Computed values

Compound & Symmetry & Case & experiment & Functional & Remark & Volume [Å³ per atom] \\
\hline
ordered Sc$_{0.8}$In$_{0.2}$N & Immm & biaxially strained by +1.6% in the (010) plane & - & PET-OMat-S (machine-learned potential) & - & 12 \\
AlCuTi$_{2}$ & P4/mmm & biaxially strained by -1% in the (001) plane & - & r²SCAN & - & 15 \\
CdSSeZn & P$\bar{6}$m2 & - & - & rev-vdW-DF2 & - & 26 \\
CSi$_{5}$Sn$_{2}$ & Cmm2 & - & - & PET-OMAD-S (machine-learned potential) & - & 20 \\
O$_{6}$SnSr$_{2}$Zr & Amm2 & - & - & SevenNet-l3i5+D3(BJ) (machine-learned potential) & - & 14 \\
CoFe & Pm$\bar{3}$m & - & volume 11.66 Å³/atom (diffraction) & r²SCAN & - & 11 \\
rutile tin dioxide & P4$_{2}$/mnm & -3% uniaxial deformation along [001] & unstrained SnO2 (P42/mnm): volume 11.92 Å³/atom (diffraction) & SevenNet-0 (machine-learned potential) & - & 13 \\
Cr2WMoN4 & P3m1 & - & - & PBEsol & doubtful & 9 \\
ordered Mg$_{3}$P$_{0.5}$As$_{1.5}$ & R$\bar{3}$m & - & - & PBE & - & 24 \\
ordered Sn$_{0.5}$Si$_{0.5}$C & P$\bar{4}$m2 & -1.6% uniaxial deformation along [100] & - & PBE & - & 13 \\
ordered InP$_{0.5}$Sb$_{0.5}$ & P$\bar{4}$m2 & - & - & PBE & - & 31 \\
NiAs-type MoN & P63/mmc & - & MoN (P63mc): volume 10.01 Å³/atom (diffraction) & PBEsol & - & 10 \\
Au$_{6}$Cs$_{4}$S$_{5}$ & P31m & biaxially strained by +3% in the (0001) plane & unstrained Au6Cs4S5 (P31m): volume 32.04 Å³/atom (diffraction) & PBEsol+D3(BJ) & doubtful: it relaxed to a cell whose proportions differ from the given one's by over 8% & 27 \\
AlCu$_{2}$Ni & F$\bar{4}$3m & under 6 GPa pressure & - & rVV10 & - & 12 \\
NbO$_{8}$ScTaY & P2 & - & - & r²SCAN & - & 12 \\
Al$_{2}$GaInSe$_{6}$ & P$\bar{3}$m1 & - & - & LDA & - & 23 \\